DFT results

* AlN in F-43m, -1% uniaxial strain along [110]: MEAM (force field) average volume per atom 10.4 Å³ per atom; vs measured: unstrained AlN (P63mc): volume 10.43 Å³/atom (diffraction)
* AlLa2Si2 in Immm: DFT-PBEsol average volume per atom 22.7 Å³ per atom
* Ge3Si2C in P3m1: DFT-r2SCAN average volume per atom 18.2 Å³ per atom
* ordered Sc0.75In0.25N in I4/mmm, -1% uniaxial strain parallel to [001]: DFT-PBEsol average volume per atom 11.4 Å³ per atom
* half-Heusler IrTaGe, +2% isotropic strain within the (110) plane: SCAN+rVV10 average volume per atom 17.7 Å³ per atom
* Na5Ge2 in R-3m: DFT (LDA) average volume per atom 22.1 Å³ per atom
* molybdenum diphosphide (MoP2) in C2/m: DFT-r2SCAN average volume per atom 14.6 Å³ per atom
* ordered CdSe0.25Te0.75 in P4/mmm: DFT-HSE06 average volume per atom 26.9 Å³ per atom